Computed values

crystal, space group, system, functional, remark, result, expt.
BaS3, Aea2, -, HSE06, -, average volume per atom 29 Å^3/atom, BaS3 (P21212): volume 24.16 Å³/atom (diffraction)
LiLa2AuO2TeS, Pm, 2 + 2 superlattice, LDA, -, electron effective mass 0.34 m_0, -
Na2SrS2, P-3m1, -, PBEsol, -, average volume per atom 24 Å^3/atom, -
Ti2Pd2SiGe, P21/m, 2 + 2 superlattice, r2SCAN, -, ΔEf -0.8 eV/atom, -
Co4Ni, Immm, -, r2SCAN, -, magnetization M 1.6 Bohr magnetons per atom, -
BaSrSn2N4, I-4, 1 + 1 superlattice, PBEsol, -, average volume per atom 17 Å^3/atom, -
CdZn5Se3S3, R3, 1 + 1 superlattice, TASK, -, directional harmonic mean hole mass ⟨1/mh*⟩⁻¹ 0.443 m_0, -
Zr3Cu2In, P4/mmm, -, r2SCAN, -, ΔEf -0.2 eV/atom, -
MoPdCoNiGe2, P4mm, 1 + 1 superlattice, PET-OMat-S (machine-learned potential), -, elastic stiffness constant C44 52.57 GPa; Poisson's ratio from the Hill-averaged bulk and shear moduli 0.355; polycrystalline longitudinal sound velocity 5.193 km/s; transverse wave speed cT in a polycrystalline solid 2.461 km/s; Debye temperature (elastic) 343.1 K, -
BaSrFe2Co2P4, C222, 2 + 2 superlattice, r2SCAN, -, density of states N(E) averaged over approximately EF ± 0.4 eV 0.459 states/eV per atom, -
Ca2MoSeO8, I-4, 1 + 1 superlattice, PET-OMat-S+D3(BJ) (machine-learned potential), -, polycrystalline shear modulus in the Voigt-Reuss-Hill approximation 42.55 GPa; VRH Young's modulus 109.1 GPa; largest normal-mode wavenumber at the simulation cell's Brillouin-zone center 823.9 cm-1; Poisson's ratio from the Hill-averaged bulk and shear moduli 0.282; polycrystalline longitudinal sound velocity 5.817 km/s; transverse wave speed cT in a polycrystalline solid 3.204 km/s, -
PdPtSe4, P2_1/c, 1 + 1 superlattice, PBEsol, -, calculated band gap Eg 0.0 eV, -
NbSeSH, R3m, 1 + 1 superlattice, rev-vdW-DF2, -, electron effective mass 0.70 m_0, -
SrPbBr, R-3m, -, AM05, doubtful: it includes the strain energy of another functional's geometry, ΔEf -1.2 eV/atom, -
ScHfRuCo, P4mm, -, TM, -, magnetization M 0.1 Bohr magnetons per atom, -
SnPbSb2O4ICl, Cm, 2 + 2 superlattice, r2SCAN, -, directional harmonic mean hole mass ⟨1/mh*⟩⁻¹ 1.099 m_0, -
Ti3InN, Pm-3m, -, r2SCAN, -, calculated band gap Eg 0.0 eV, -
PtCu3, I4/mmm, -, PET-OMat-S (machine-learned potential), -, ΔEf -0.1 eV/atom, "PtCu3 (Pm-3m): formation enthalpy -43.19 kJ/mol (powder, direct synthesis calorimetry)"
ZrTaV2Ge2, P4mm, -, r2SCAN, -, average volume per atom 16 Å^3/atom, -
AsPTe2S4, P1, 1 + 1 superlattice, B3LYP, -, calculated band gap Eg 2.0 eV, -
Sn3Pb3SeSTe4, P1, 2 + 2 superlattice, r2SCAN, -, average volume per atom 32 Å^3/atom, -
Sr2MgGa7, P-4m2, -, LDA, -, density of states N(E) averaged over approximately EF ± 0.4 eV 0.260 states/eV per atom, -
Y5P, R-3m, -, LDA, -, density of states N(E) averaged over approximately EF ± 0.4 eV 1.324 states/eV per atom, -
Mg2TiVIr2Zn2, P-4m2, 1 + 1 superlattice, HSE06, -, average volume per atom 15 Å^3/atom, -